Task: estimate the PBEsol result for CZTS (Cu₂ZnSnS₄) (I4̄) (uniaxial [001] strain of -1%).
Answer: a-axis lattice constant 5.397 Å, cell length c 10.65 Å, calculated density 4.702 g/cm^3, avg. NN distance rNN 2.301 Å, shortest Sn–X distance (X in the first shell) 2.442 Å and distance from Sn to its farthest first-shell neighbor 2.442 Å
In the lab, unstrained Cu2ZnSnS4 (I-4) shows a = 5.434, c = 10.856 Å (single crystal, stoichiometric). In the lab, unstrained Cu2ZnSnS4 (kesterite, I-4) shows a density of 4.6 g/cm³ (X-ray density from cell and atomic weights, approximate).

Task: estimate the r2SCAN+rVV10 result for Ge₂SeTe (P2₁/m).
Answer: a-axis lattice constant 9.166 Å, b lattice parameter 3.982 Å, cell length c 12.30 Å, calculated density 5.606 g/cm^3, avg. NN distance rNN 2.629 Å and lattice angle β of the conventional cell 111.7 deg

Task: estimate the PBE result for GaNi₂Fe₆Ho₃ (P6₃/mmc).
Answer: a-axis lattice constant 5.015 Å and cell length c 16.70 Å

Task: estimate the PBE+D3(BJ) result for GaIn₃Se₂S₂ (R3m).
Answer: a-axis lattice constant 3.888 Å, cell length c 48.52 Å, calculated density 4.989 g/cm^3, avg. NN distance rNN 2.554 Å, shortest In–X distance (X in the first shell) 2.537 Å and distance from In to its farthest first-shell neighbor 2.790 Å

Q: What does PBEsol give for Sb₃N₅ (Cmcm) (uniaxial [001] strain of +2.4%)?
A: The a-axis lattice constant is 3.969 Å, the b lattice parameter is 10.56 Å, the cell length c is 10.62 Å, the calculated density is 6.498 g/cm^3, the avg. NN distance rNN is 2.058 Å and the shortest N–X distance (X in the first shell) is 2.021 Å.

Q: What does PBE give for AlSbO4 (P3121)?
A: The a-axis lattice constant is 5.328 Å, the cell length c is 12.00 Å, the calculated density is 3.592 g/cm^3, the avg. NN distance rNN is 1.789 Å, the shortest Sb–X distance (X in the first shell) is 1.887 Å and the distance from Sb to its farthest first-shell neighbor is 1.894 Å.

Q: What does PBEsol give for RhCoAs (P6̄2m) (at a pressure of 2 GPa)?
A: The a-axis lattice constant is 6.271 Å, the cell length c is 3.500 Å, the calculated density is 9.896 g/cm^3, the avg. NN distance rNN is 2.385 Å, the shortest As–X distance (X in the first shell) is 2.331 Å and the distance from As to its farthest first-shell neighbor is 2.605 Å.

Q: What does PBEsol give for PdPtCo2O4 (C2/m)?
A: The a-axis lattice constant is 11.90 Å, the b lattice parameter is 2.812 Å, the cell length c is 4.864 Å, the calculated density is 9.958 g/cm^3, the avg. NN distance rNN is 1.909 Å and the lattice angle β of the conventional cell is 97.84 deg.

Task: estimate the PBE+D3(BJ) result for ZrHf₃Se₈ (C2/m) (under biaxial strain of -0.8% in the (100) plane).
Answer: a-axis lattice constant 25.17 Å, b lattice parameter 3.694 Å, cell length c 6.385 Å, calculated density 7.277 g/cm^3, avg. NN distance rNN 2.661 Å and shortest Se–X distance (X in the first shell) 2.658 Å

Q: What does PBEsol give for cubic perovskite barium ruthenate?
A: The a-axis lattice constant is 3.971 Å, the calculated density is 7.594 g/cm^3, the avg. NN distance rNN is 2.150 Å, the shortest Ba–X distance (X in the first shell) is 2.808 Å and the distance from Ba to its farthest first-shell neighbor is 2.808 Å.
In experiments on it, a = 4.006 Å (powder X-ray diffraction).

Task: estimate the PBE result for Nb6AlSb (Pm-3) (+1% uniaxial strain along [111]).
Answer: a-axis lattice constant 5.250 Å, calculated density 8.104 g/cm^3, avg. NN distance rNN 2.662 Å, shortest Sb–X distance (X in the first shell) 2.946 Å, distance from Sb to its farthest first-shell neighbor 2.949 Å and average lateral strain -0.392 %

Q: What does PBEsol give for Ag₂BaS₂ (P3̄m1)?
A: The a-axis lattice constant is 4.314 Å, the cell length c is 7.148 Å, the calculated density is 6.012 g/cm^3, the avg. NN distance rNN is 2.715 Å, the shortest S–X distance (X in the first shell) is 2.616 Å and the distance from S to its farthest first-shell neighbor is 2.628 Å.
Experiment gives it a = 4.386, c = 7.194 Å (diffraction).

Q: What does PBE give for Co₆ZrGe₆ (P6/mmm)?
A: The a-axis lattice constant is 5.067 Å, the cell length c is 7.769 Å, the calculated density is 8.465 g/cm^3, the avg. NN distance rNN is 2.455 Å, the shortest Co–X distance (X in the first shell) is 2.430 Å and the distance from Co to its farthest first-shell neighbor is 2.629 Å.
Experiment gives it a = 5.061, c = 7.808 Å (single crystal, X-ray diffraction) and a density of 8.45 g/cm³.

Task: estimate the PBE result for In₈CoY₂ (P4/mmm).
Answer: a-axis lattice constant 4.605 Å and cell length c 12.21 Å

Q: What does r2SCAN give for Ti₃Lu₄O₁₂ (R3̄)?
A: The a-axis lattice constant is 5.381 Å, the cell length c is 25.31 Å, the calculated density is 8.127 g/cm^3, the avg. NN distance rNN is 1.994 Å, the shortest O–X distance (X in the first shell) is 1.924 Å and the distance from O to its farthest first-shell neighbor is 2.202 Å.

Task: estimate the rev-vdW-DF2 result for WSnSe₄ (P2/m) (at a pressure of 2 GPa).
Answer: a-axis lattice constant 5.631 Å, b lattice parameter 3.543 Å, cell length c 6.883 Å, calculated density 7.492 g/cm^3, avg. NN distance rNN 2.570 Å and shortest W–X distance (X in the first shell) 2.504 Å

Q: What does PBEsol give for InNbS4 (R-3m) (at 5 GPa)?
A: The a-axis lattice constant is 4.252 Å, the cell length c is 21.53 Å, the calculated density is 4.965 g/cm^3, the avg. NN distance rNN is 2.512 Å, the shortest In–X distance (X in the first shell) is 2.701 Å and the distance from In to its farthest first-shell neighbor is 2.701 Å.

Task: estimate the PBE result for AlScGaInO₆ (Cm).
Answer: a-axis lattice constant 12.89 Å, b lattice parameter 3.225 Å, cell length c 6.060 Å, calculated density 4.777 g/cm^3, avg. NN distance rNN 1.912 Å and lattice angle β of the conventional cell 103.4 deg

Q: What does PBEsol give for titanium nitride (TiN) (Fm3̄m) (at a pressure of 9 GPa)?
A: The a-axis lattice constant is 4.165 Å, the calculated density is 5.687 g/cm^3 and the avg. NN distance rNN is 2.083 Å.
As measured, TiN (NaCl type, Fm-3m) at ambient pressure has a = 4.235 Å. As measured, TiN (face-centred cubic, Fm-3m) at ambient pressure has a density of 5.43 g/cm³.

Task: estimate the PBE result for Ga₅CoHf (P4/mmm) (under biaxial strain of +1% in the (001) plane).
Answer: a-axis lattice constant 4.195 Å, cell length c 6.583 Å, calculated density 8.399 g/cm^3, avg. NN distance rNN 2.589 Å, shortest Co–X distance (X in the first shell) 2.466 Å and distance from Co to its farthest first-shell neighbor 2.466 Å

Q: What does PBE+U give for Ir₉GdGe₂ (I4₁/amd)?
A: The a-axis lattice constant is 10.60 Å and the cell length c is 6.911 Å.

Task: estimate the PBE result for NiPt₂IrSi₄ (Pm) (at a pressure of 16 GPa).
Answer: a-axis lattice constant 5.327 Å, b lattice parameter 3.430 Å, cell length c 5.863 Å, calculated density 11.68 g/cm^3, avg. NN distance rNN 2.353 Å and shortest Pt–X distance (X in the first shell) 2.330 Å

Task: estimate the PBEsol result for PbSc2ZrO6 (R32) (at 8 GPa).
Answer: a-axis lattice constant 5.586 Å, cell length c 13.36 Å, calculated density 6.685 g/cm^3, avg. NN distance rNN 2.035 Å, shortest Sc–X distance (X in the first shell) 2.006 Å and distance from Sc to its farthest first-shell neighbor 2.117 Å

Task: estimate the PBE+D3(BJ) result for W₃TaS₄Se₄ (P3m1).
Answer: a-axis lattice constant 3.253 Å, cell length c 24.80 Å, calculated density 8.597 g/cm^3, avg. NN distance rNN 2.475 Å, shortest Ta–X distance (X in the first shell) 2.455 Å and distance from Ta to its farthest first-shell neighbor 2.456 Å